DFT results

At the HSE06 level, CaZn(SeCN)$_{4}$ in P$\bar{1}$ shows a computed lowest direct bandgap of 4.16 eV.
According to PBEsol, Mg$_{2}$Pt$_{2}$B in P4/mbm (wavelength: 633, thickness: 10) has a minimum plasma frequency over polarization directions of 4.49 eV, a second-highest principal plasma energy divided by the highest of 0.64, a reflectance at 633 nm of 47 %, a plasmonic quality factor −ε$_{1}$/ε$_{2}$ at 633 nm of 0.00, a lightness L* of 73 and a red–green coordinate a* of 2.
At the r²SCAN level, NaTlSe in P4/nmm shows a m$_{e}$* of 0.28 m_e.
According to r²SCAN, ScZr2NbC4 in I4/mmm has a ρ of 6.16 g/cm³, an energy relative to competing phases of 24 meV/atom, an E$_{coh}$ of 7.39 eV per atom and a total density of states (TDOS) at E$_{F}$ of 0.14 per eV per atom.
At the r2SCAN+rVV10 level, Rb$_{3}$Au$_{4}$ in R$\bar{3}$m shows an enthalpy of formation of -0.18 eV per atom.
According to HSE06, Ca$_{2}$ScAsO$_{6}$ in R$\bar{3}$ has an optical dielectric constant of 3.74, a frequency of the softest optical mode at the Brillouin-zone center of 68 cm-1, a highest zone-centre vibrational frequency including the LO shift of 821 cm-1 and an average polar-mode frequency ⟨ω⟩ of 135 cm-1.
At the HSE06 level, Cu2CdGeS4 in Pc shows a computed lowest direct bandgap of 1.70 eV. Experimentally, Cu2CdGeS4 (orthorhombic wurtzite-like, Pmn21) has a band gap of 2.05 eV (quoted from earlier experiment).
At the PET-MAD, harmonic (on a structure that the potential relaxed and DFT didn't) level, rubidium silver rhodium iodide (Rb2AgRhI6) in Fm-3m (element: Rb) shows a lowest zone-center optical phonon frequency (MLIP, imaginary shown as negative) of -36 cm-1, a highest Γ-point phonon frequency without LO-TO splitting (machine-learning potential) of 184 cm-1, a lowest cell-doubling zone-boundary phonon frequency (MLIP, imaginary modes shown as negative) of -36 cm-1, an imaginary soft-mode frequency from an ML potential (most negative value, 0 if none) of -36 cm-1, a MLIP maximum phonon frequency of 187 cm-1 and an octahedral tilt mode frequency (machine-learned potential, negative if imaginary) of -36 cm-1.
According to HSE06, CsAc$_{2}$CuSeS$_{3}$ in Cmcm has a computed energy band gap of 2.12 eV.
At the r²SCAN level, La$_{2}$Hf$_{3}$O$_{9}$ in Pmc2$_{1}$ shows a net magnetic moment μ of 0.00 μB/atom.
At the HSE06 level, NaScTi$_{2}$O$_{6}$ in Pmc2$_{1}$ shows an enthalpy of formation of -3.11 eV per atom.
According to r2SCAN with independent particles and HSE06's gap, CaNH in R3m (gap: HSE06, wavelength: 589, thickness: 500) has an electronic contribution to the relative permittivity at the independent-particle level of 4.09.
According to r²SCAN, Li$_{6}$BeAlSi in P$\bar{6}$m2 has an enthalpy of formation of -0.08 eV per atom.
At the LDA level, LiScIrAs in F-43m shows a volume per atom of 14.2 Å³ per atom.
According to r2SCAN, for the best-conducting or the mean polarisation, Li$_{2}$PdGe in F$\bar{4}$3m (remark: above a zero of ε1 at 2.91 eV that is too damped to count) has a lowest plasmon energy (best-conducting or mean polarization) of 14.27 eV.
According to HSE06, NaTlTe in P4/nmm has a computed lowest direct bandgap of 1.76 eV.